Formula & Space group & Case & experiment & Functional & Remark & Result \\
\hline
orthorhombic SrCu & #63 & - & - & WC & - & N(E) within ~0.2 eV of E_F 0.557 states/eV per atom; mean Fermi speed 5.465 10⁵ m/s \\
monoclinic Rb2ThPbSeS3 & #6 & constrained to the K2ThPbSeS3 lattice & - & DFT (r2SCAN) & - & lowest zone-center optical phonon frequency (negative if imaginary) 44.35 1/cm; mean electronic dielectric constant ε_∞ 5.304; long-wavelength refractive index n_∞ averaged over polarisation directions 2.303 \\
tetragonal Cd2ScGe & #123 & - & - & PET-OMat-S (machine-learned potential) & - & cell volume per atom 20.5 Å^3/atom \\
rhombohedral AuAlS2 & #166 & - & - & DFT-PBEsol & - & hole eff. mass (directional harmonic avg.) 0.603 m₀; modulus of rigidity (Hill average) 30.73 GPa; VRH-averaged elastic modulus E 82.40 GPa; stiffness matrix element C11 113.8 GPa; stiffness matrix element C12 38.75 GPa \\
Heusler NbCo2Al & #225 & - & - & rSCAN & - & calculated band gap E_g 0.00 eV \\
half-Heusler TaFeSb & #216 & +0.8% (111) biaxial strain & unstrained TaFeSb (F-43m): band gap 0.53 eV (room-temperature FTIR reflectance) & PBEsol+DMFT & - & calculated band gap E_g 0.75 eV \\
ScAlPAs & P-4m2 & - & - & MGGAC & - & hole eff. mass (directional harmonic avg.) 1.021 m₀ \\
PbIrF6 & R-3 & - & - & DFT-PBEsol & doubtful & unit-cell parameter a 5.426 angstrom \\
tetragonal CaTaGe & #129 & - & - & DFT (r2SCAN) & - & crystal density 7.407 g/cm³; mean NN distance 2.838 angstrom; unit-cell parameter a 4.057 angstrom; lattice constant c 8.000 angstrom; mean Ca-site bond distance (CN = 9) 3.227 angstrom \\
rhombohedral PrNiO3 & - & - & PrNiO3 (Pnma): volume 11.08 Å³/atom (diffraction) & DFT (r2SCAN) & doubtful & cell volume per atom 11.0 Å^3/atom \\
NiAgC4N4 & Cmcm & - & - & PET-OMat-S+D3(BJ) (machine-learned potential) & - & cell volume per atom 16.2 Å^3/atom \\
Rb2BaMgSb2 & P-4m2 & - & - & PET-OMAD-S (machine-learned potential) & - & ΔH_f -0.58 eV per atom \\
Ta2CTe2 & R-3m & - & - & DFT (LDA) & - & N(E) within ~0.2 eV of E_F 0.235 states/eV per atom \\
orthorhombic TiVIr2O8 & #71 & - & - & DFT (r2SCAN) & without LO-TO splitting & highest Γ-point phonon frequency 759 1/cm \\
rhombohedral AuPbAs & #160 & - & - & hybrid DFT (HSE06) & - & m_e* 0.10 m₀ \\
rhombohedral CaCd2ZnSe4 & #160 & at 1 GPa & - & rev-vdW-DF2 & - & cell volume per atom 28.3 Å^3/atom \\